WMo2N3 (Cmc2_1), at 10 GPa; DFT-PBEsol; volume per atom 9.6 Å³ per atom
Sn2ScTaO6 (P4/mmm); DFT-PBE; volume per atom 13.5 Å³ per atom
Sc2AuCdGe2 (Pmm2); MACE-MPA-0 (machine-learned potential); volume per atom 19.6 Å³ per atom
wurtzite GaN (P6_3mc); PET-OMat-S+D3(BJ) (machine-learned potential); volume per atom 11.5 Å³ per atom [experiment: volume 11.52 Å³/atom (diffraction)]
AsScSe2Te (R3m); PBE+D3(BJ); volume per atom 24.0 Å³ per atom
Ga4Al3As7 (Cm), under biaxial strain of +1.2% in the (100) plane; DFT (LDA); volume per atom 22.8 Å³ per atom
MnFe2Pd4Ni5 (Pmm2); DFT-PBEsol; volume per atom 12.3 Å³ per atom
ferroelectric LiTaO3 (R3c); vdW-DF-C09; volume per atom 10.6 Å³ per atom [experiment: volume 10.57 Å³/atom (293 K, diffraction)]